Crystal; Symmetry; Case; Method; Result; experimental value
Cu₂PtSc₃O₆; P3̄m1; -; r2SCAN, from the optical spectrum; plasma energy of the free electrons 2.31 eV; -
PtSe; P4₂/m; temperature: 300; r²SCAN; "lattice thermal conductivity along c at 300 K by the Boltzmann equation in r2SCAN 15.14 W/(m K); rise in the lattice thermal conductivity in r2SCAN at 300 K with one isotope of each element 1.7 %"; -
V₂O₅; Pmmn; -; r2SCAN, without spin-orbit coupling, over all directions; mean electron mass 3.71 m_e; -
FeCoSi2; P21; -; G0W0@PBEsol; "lifetime of electrons at 2 eV by G0W0 from PBEsol 5.7 fs; inelastic mean free path of electrons at 2 eV by G0W0 from PBEsol 1.7 nm; inelastic mean free path of electrons at 5 eV by G0W0 from PBEsol 1.7 nm; lifetime of holes at 2 eV by G0W0 from PBEsol 3.2 fs; inelastic mean free path of holes at 2 eV by G0W0 from PBEsol 0.5 nm; ratio of majority to minority electrons' paths at 2 eV by G0W0 from PBEsol 2.1"; -
LiDy₄MgHfTaO₁₂; P1̄; -; r2SCAN+rVV10; bulk modulus 149 GPa; -
LuTaV₂O₆; R3; temperature: 300; r2SCAN+U; "share of the heat-carrying phonons' scattering that is by four-phonon collisions at 300 K by the Boltzmann equation in r2SCAN+U 3.0 %; free path beyond which half of the heat is carried at 300 K by the Boltzmann equation in r2SCAN+U 103.9 nm"; -
Sr3BiN; P63/mmc; -; HSE; theoretical band gap 1.08 eV; Sr3BiN (Pm-3m): band gap 0.89 eV (powder, diffuse reflectance)
Hg(IO₃)₂; Pca2₁; -; r2SCAN+rVV10; bulk modulus 47 GPa; -
CuS; F-43m; (331) surface; r²SCAN; surface energy 0.61 J/m2; -
B2AsP; Pna21; -; r²SCAN; energy of formation -0.28 eV/atom; -
Sr₃LaCo₂H₁₂; Pn3̄m; wavelength: 555, thickness: 200; r²SCAN; "least plasma energy over polarisations 1.23 eV; ratio of the second-greatest to the greatest of the three principal plasma energies 1; reflectance at 555 nm 17 %; plasmonic quality −ε1/ε2 at 555 nm 0.00; lightness L* 48; redness a* 5"; -
Ba₂Y₂ZrTiN₆; C2; -; HSEsol; net moment 0.00 μB/atom; -
TaNb₆Al; Pm3̄; (2 0 1) slab; r²SCAN; work function 4.15 eV; -
MoTc₂Ga; P4₂/mmc; -; r²SCAN; net moment 0.00 μB/atom; -
Ba₃Ru₂O₁₀; Cm; -; r²SCAN; volume 18.2 Å³/atom; -
CuNb₂BSe₂; P3m1; -; r²SCAN; energy of formation -0.69 eV/atom; -